Simulation summary

nickel silicide (Ni5Si3) (space group #65) was studied in TPSS, where its average volume per atom equals 10.7 A^3/atom. Within GGA-PBE, BSb (space group F-43m) is found to have an average volume per atom of 18.3 A^3/atom. intermetallic LaNiGa2 (space group #65) (+0.75% biaxial strain in the (001) plane) was studied in DFT-LDA, where its average volume per atom equals 18.8 A^3/atom. Within PBE+U, cesium rubidium cobalt fluoride (Cs2RbCo2F9) (space group #194) is found to have an average volume per atom of 18.5 A^3/atom. intermetallic ZrMn4Al8 (space group #139) (at 6 GPa) was studied in vdW-DF-cx, where its average volume per atom equals 13.6 A^3/atom. Within MACE-MPA-0 (machine-learned potential), potassium tantalum bismuth oxide (K2TaBiO6) (space group #225) is found to have an average volume per atom of 14.3 A^3/atom. Pt3SSe5 (space group #146) (+3% biaxial strain in the (0001) plane) was studied in PBE+D3(BJ), where its average volume per atom equals 19.8 A^3/atom. Within r²SCAN, Ge5Si3 (space group #156) is found to have an average volume per atom of 21.7 A^3/atom. Within PET-OMat-S (machine-learned potential), barium tin sulfide (BaSnS2) (space group #14) (+2% biaxial strain in the (010) plane) is found to have an average volume per atom of 31.9 A^3/atom. When unstrained BaSnS2 (P21/c) is measured, the volume is 28.57 Å³/atom (diffraction). Within SevenNet-0 (machine-learned potential), manganese zinc titanium oxide (MnZnTiO4) (space group #74) is found to have an average volume per atom of 11.6 A^3/atom. Within revPBE+D3(BJ), Cd2SeTe (space group #166) (+1.2% uniaxial strain along [0001]) is found to have an average volume per atom of 24.6 A^3/atom. indium yttrium aluminum nitride (InYAl4N6) (space group #156) was studied in PET-MAD-S 1.6 (machine-learned potential), where its average volume per atom equals 12.4 A^3/atom. Within SevenNet-l3i5 (machine-learned potential), cesium iron gallium sulfide (Cs2FeGaS4) (space group #5) (+3% biaxial strain in the (001) plane) is found to have an average volume per atom of 33.5 A^3/atom. NaSr2CBr (space group #99) was studied in PET-MAD-S 1.6 (machine-learned potential), where its average volume per atom equals 29.6 A^3/atom. Within GGA-PBE, Pb2HfSnO6 (space group P4/mmm) (at 5 GPa) is found to have an average volume per atom of 13.8 A^3/atom. Within rigid-ion Morse (force field), rhombohedral barium metatitanate (space group #160) (remark: doubtful) is found to have an average volume per atom of 12.8 A^3/atom. When BaTiO3 (R3m) is measured, the volume is 12.84 Å³/atom (diffraction). zinc-blende GaP (space group F-43m) was studied in GGA-PBE, where its average volume per atom equals 21.3 A^3/atom. When it is measured, the volume is 20.24 Å³/atom (diffraction). Cd2SnSiO6 (space group #146) was studied in GGA-PBEsol, where its average volume per atom equals 11.7 A^3/atom. CrPb2O5 (space group C2/m) (-0.8% uniaxial strain along [100]) was studied in PET-MAD-S 1.6 (machine-learned potential), where its average volume per atom equals 16.2 A^3/atom. Experimentally, unstrained CrPb2O5 (C2/m) has a volume of 16.03 Å³/atom (diffraction). HfWC2 (space group R-3m) (-1% uniaxial strain along [1-100]) was studied in MACE-MPA-0 (machine-learned potential), where its average volume per atom equals 11.2 A^3/atom. Mg2TiSiO6 (space group #146) (+0.8% biaxial strain in the (10-10) plane) was studied in rigid-ion Morse (force field), where its average volume per atom equals 10.0 A^3/atom. AuAlCl4 (space group C2/m) was studied in PBE+D3(BJ), where its average volume per atom equals 23.0 A^3/atom. niobium fluoride (Nb2F) (space group #69) was studied in LAK, where its average volume per atom equals 17.0 A^3/atom. tantalum vanadium oxide (TaVO5) (space group #107) was studied in GGA-PBEsol, where its average volume per atom equals 16.9 A^3/atom. As measured, TaVO5 (Pnma) has a volume of 16.19 Å³/atom (diffraction). Al2PSb (space group #160) was studied in r2SCAN+rVV10, where its average volume per atom equals 24.6 A^3/atom. zinc-blende SiGe (space group F-43m) (-1% uniaxial strain along [111]) was studied in GFN1-xTB (tight binding), where its average volume per atom equals 23.0 A^3/atom. In6ScBN8 (space group #111) was studied in MACE-MPA-0 (machine-learned potential), where its average volume per atom equals 14.2 A^3/atom. Within GGA-PBEsol, NaCl-type indium monophosphide is found to have an average volume per atom of 20.4 A^3/atom. Experiment gives InP (F-43m) a volume of 25.03 Å³/atom (diffraction). Within DFT-LDA, cubic perovskite lead(II) zirconate is found to have an average volume per atom of 13.9 A^3/atom. Experimentally, PbZrO3 (Pbam) has a volume of 14.27 Å³/atom (100 K, diffraction). Within GGA-PBEsol, Sn4SeTe3 (space group #123) (-4.5% biaxial strain in the (001) plane) is found to have an average volume per atom of 27.4 A^3/atom. HfSiC2 (space group #186) was studied in GGA-PBEsol, where its average volume per atom equals 13.0 A^3/atom. lutetium orthotantalate (LuTaO4) (space group #119) was studied in MACE-MPA-0 (machine-learned potential), where its average volume per atom equals 14.5 A^3/atom. Experiment gives LuTaO4 (P2/c) a volume of 11.92 Å³/atom (diffraction).